Calculated properties

[DFT-PBEsol] Ni3CoRu6 (#99), -2.4% biaxial strain in the (001) plane: a-axis length = 2.536 angstrom, unit-cell parameter c = 18.57 angstrom, ρ_calc = 11.70 g/cm³, mean nearest-neighbour distance = 2.535 angstrom, d_min(Ni–first shell) = 2.536 angstrom, first-shell Ni bond distance (max.) = 2.582 angstrom
[DFT-r2SCAN] Ga7N3Sb2As2 (#1): a-axis length = 6.434 angstrom, unit-cell edge length b = 6.463 angstrom, unit-cell parameter c = 6.464 angstrom, ρ_calc = 5.972 g/cm³, mean nearest-neighbour distance = 2.174 angstrom
[DFT-r2SCAN] RuZr5N5 (C2/m), -1.5% uniaxial strain along [100]: a-axis length = 9.912 angstrom, unit-cell edge length b = 4.650 angstrom, unit-cell parameter c = 6.437 angstrom, ρ_calc = 7.411 g/cm³, mean nearest-neighbour distance = 2.203 angstrom, d_min(Ru–first shell) = 2.267 angstrom
[DFT-r2SCAN] Ru2FeNb3Ti6 (#65), -1.5% uniaxial strain along [100]: a-axis length = 4.242 angstrom, unit-cell edge length b = 13.02 angstrom, unit-cell parameter c = 6.813 angstrom, ρ_calc = 7.272 g/cm³, mean nearest-neighbour distance = 2.660 angstrom, d_min(Ru–first shell) = 2.602 angstrom
[DFT-r2SCAN] Zn2CuCdO4 (#10): a-axis length = 5.362 angstrom, unit-cell edge length b = 3.103 angstrom, unit-cell parameter c = 5.384 angstrom, ρ_calc = 7.187 g/cm³, mean nearest-neighbour distance = 2.051 angstrom, β angle of the conventional unit cell = 107.1 degrees
[DFT-r2SCAN] V2Nb2Ti3N7 (#160), +1.5% biaxial strain in the (0001) plane: a-axis length = 3.043 angstrom, unit-cell parameter c = 51.17 angstrom, ρ_calc = 6.426 g/cm³, mean nearest-neighbour distance = 2.120 angstrom, d_min(V–first shell) = 2.076 angstrom, first-shell V bond distance (max.) = 2.114 angstrom
[DFT-r2SCAN] CuFe2ScZr2 (#107), +1.2% biaxial strain in the (110) plane: a-axis length = 4.446 angstrom, unit-cell parameter c = 19.82 angstrom, ρ_calc = 6.826 g/cm³, mean nearest-neighbour distance = 2.721 angstrom, d_min(Sc–first shell) = 2.732 angstrom, first-shell Sc bond distance (max.) = 3.547 angstrom
[DFT-r2SCAN] V2TaHfO6 (#146), at 20 GPa: a-axis length = 4.989 angstrom, unit-cell parameter c = 14.46 angstrom, ρ_calc = 8.907 g/cm³, mean nearest-neighbour distance = 1.999 angstrom, d_min(V–first shell) = 2.000 angstrom, first-shell V bond distance (max.) = 2.077 angstrom
[DFT-r2SCAN] CuTi3 (#221): a-axis length = 3.963 angstrom, ρ_calc = 5.527 g/cm³, mean nearest-neighbour distance = 2.802 angstrom
[DFT-HSE06] Sr6AsP2At3 (#12), C2/m order with 67% unlike pairs: a-axis length = 7.935 angstrom, unit-cell edge length b = 13.74 angstrom, unit-cell parameter c = 8.449 angstrom, ρ_calc = 4.905 g/cm³, mean nearest-neighbour distance = 3.182 angstrom
[DFT-r2SCAN] cubic VSrO3 (#221): a-axis length = 3.841 angstrom, ρ_calc = 5.467 g/cm³, mean nearest-neighbour distance = 2.080 angstrom; vs experiment: a = 3.842 Å (cubic perovskite, powder X-ray diffraction)
[r2SCAN+D3(BJ)] C8H4Cl2N2 (#15) (remark: doubtful: two programs disagree under rVV10): a-axis length = 3.803 angstrom; vs experiment: a = 3.828, b = 18.905, c = 10.887 Å (120 K, X-ray diffraction, on the paper's own axes)
[rev-vdW-DF2] Pt3TaSe6Te2 (#156): a-axis length = 3.775 angstrom, unit-cell parameter c = 22.05 angstrom, ρ_calc = 9.126 g/cm³, mean nearest-neighbour distance = 2.600 angstrom
[r2SCAN+D3(BJ)] As2SSe2 (#12), at 0.5 GPa: a-axis length = 13.49 angstrom, unit-cell edge length b = 3.666 angstrom, unit-cell parameter c = 9.352 angstrom, ρ_calc = 4.908 g/cm³, mean nearest-neighbour distance = 2.399 angstrom, d_min(S–first shell) = 2.314 angstrom
[DFT-r2SCAN] InAg2CuBa (#107), -1.5% uniaxial strain along [001]: a-axis length = 4.979 angstrom, unit-cell parameter c = 9.786 angstrom, ρ_calc = 7.276 g/cm³, mean nearest-neighbour distance = 2.803 angstrom, d_min(Cu–first shell) = 2.618 angstrom, first-shell Cu bond distance (max.) = 2.667 angstrom
[DFT-r2SCAN] Ruddlesden–Popper V2Sr3O7, at 4.5 GPa: a-axis length = 3.813 angstrom, unit-cell parameter c = 19.99 angstrom, ρ_calc = 5.447 g/cm³, mean nearest-neighbour distance = 2.070 angstrom, d_min(Sr–first shell) = 2.453 angstrom, first-shell Sr bond distance (max.) = 2.701 angstrom; vs experiment: V2Sr3O7 (I4/mmm) at ambient pressure: a = 3.839, c = 20.262 Å (single crystal, single-crystal diffraction)